Simulation summary

## NaBeP(11-20) (space group #187), 14.6 Å thin film
HSE12s results
computed band gap: 1.1 eV

## TiIrCuAl(110) (space group #216), 6.4 Å thin film
r²SCAN+D3(BJ)-ATM results
computed band gap: 0.0 eV

## Sc3AsTe2 (space group C2/c), (010) surface, 12.0 Å film
r²SCAN-L results
computed band gap: 0.0 eV

## CaZr4Zn5 (space group P4/mmm), (101) surface, 9.9 Å film
HSE06 results
computed band gap: 0.0 eV

## Ni5Ga2Sb (space group #139)
PBEsol results
computed band gap: 0.0 eV

## MgAuInTe3 (space group #1)
r²SCAN results
computed band gap: 0.3 eV

## LaPdGaAl2(100) (space group #44), 8.6 Å thin film
PBEsol results
computed band gap: 0.0 eV

## α-Li2O
TPSSh results
computed band gap: 6.0 eV
experiment: optical gap = 6.6 eV (optical absorption)

## Ta3Mo(100) (space group #129), 9.7 Å thin film
HSE06 results
computed band gap: 0.0 eV

## Ag2Cu(001) (space group #69), 16.4 Å thin film
r²SCAN results
computed band gap: 0.0 eV

## SrLaPt2P2 (space group #164)
HISS results
computed band gap: 0.0 eV

## CaSnSe2 (space group #123)
r²SCAN results
computed band gap: 0.0 eV

## Ca3Mg4La (space group #123)
HSE06 results
computed band gap: 0.0 eV

## Bi3SbSe6(010) (space group #11), 6.1 Å thin film
HSE12s results
remark: doubtful: the cells may differ in a second way, such as a distortion that only some of them made, so their differences needn't come from the stated change
computed band gap: 1.6 eV

## IrRh2Pt (space group R-3m), (11-20) surface, 8.1 Å film
PBEsol results
computed band gap: 0.0 eV

## FeCoNi2Pt4 (space group #139)
HISS results
computed band gap: 0.0 eV